Calculated properties

[PW91] BaSi2 [P6/mmm], (11-20) surface, 4.1 Å film: work function = 3.3 eV
[vdW-DF2] FeSi-type osmium monosilicide, (001) face, film thickness 4.8 Å: work function = 5.0 eV
[PBE+D3(BJ)] monoclinic ordered MoS0.25Te1.75 [Pm, #6], ultrathin sheet, 1 monolayer (remark: doubtful): work function = 4.4 eV
[DFT-LDA] face-centered cubic palladium, (111) face, film thickness 4.5 Å: work function = 5.7 eV; vs expt.: work function = 5.44 eV ((111) face)
[GGA-PBEsol] NbCo2SbS2 [Pmn21], (100) surface, 7.2 Å film: work function = 4.5 eV
[DFT-LDA] NbS2 [P63/mmc], sheet, 2 layers: work function = 6.4 eV
[rev-vdW-DF2] tetragonal ordered FeS0.5Se0.5 [P4mm, #99], ultrathin sheet, layer count 2 (remark: doubtful): work function = 5.0 eV
[r²SCAN] W2SnMoS6Se2, ultrathin sheet (remark: doubtful): work function = 5.7 eV
[GGA-PBE] Pt2Al3, slab model of the (10-10) surface, approximately 11 Å thick, with Ti on the outermost Al sites: work function = 4.1 eV
[r²SCAN] SnSSe, fluorine substituting for sulfur in a sheet, 25% F doping (remark: doubtful): work function = 5.1 eV
[RPBE] MgAg2La, slab model of the (110) surface, around 10 Å in thickness, indices relative to the ordered structure's axes, outermost La exchanged for Ca: work function = 2.2 eV
[DFT-LDA] Cu [Fm-3m], (001) surface, 14.3 Å film: work function = 5.0 eV; vs expt.: work function = 4.59 eV (fcc, single crystal, (001) face)
[GGA-PBE] orthorhombic TiW2 [Fmmm, #69], (001) face, film thickness 6.7 Å: work function = 5.2 eV
[r²SCAN] FeB-type titanium monosilicide, (001) face, film thickness 5.0 Å: work function = 4.3 eV
[DFT-LDA] NbNiAl2 [I-4m2], (100) surface, 7.6 Å film: work function = 3.9 eV
[optB88-vdW] monoclinic TiPtSe3Te [Pm, #6], ultrathin sheet, layer count 2 (remark: doubtful): work function = 5.1 eV
[GGA-PBE] hexagonal close-packed lutecium, (0001) face, film thickness 10.9 Å: work function = 3.4 eV; vs expt.: Lu (P63/mmc): work function = 3.15 eV
[GGA-PBEsol] MgO (magnesia), slab model of the (110) surface, approximately 12 Å thick, with Co on the outermost Mg sites: work function = 4.8 eV
[GGA-PBE] orthorhombic CoNiSi2 [Pmm2, #25], (110) face, film thickness 4.3 Å: work function = 4.8 eV
[GGA-PBE] C1b NiMnSb, (110) face, film thickness 4.2 Å: work function = 4.4 eV
[DFT-LDA] rhombohedral TaAsCl [R3m, #160], ultrathin sheet, layer count 3 (remark: doubtful): work function = 5.2 eV
[GGA-PBEsol] tetragonal Co2NiSi6 [I4/mmm, #139], (100) face, film thickness 7.5 Å: work function = 5.1 eV
[r²SCAN+rVV10] hexagonal Re3Co [P63/mmc, #194], (10-10) face, film thickness 9.2 Å: work function = 4.8 eV
[GGA-PBE] rhombohedral FePd (iron palladium) [R-3m, #166], (11-20) face, film thickness 6.7 Å: work function = 4.1 eV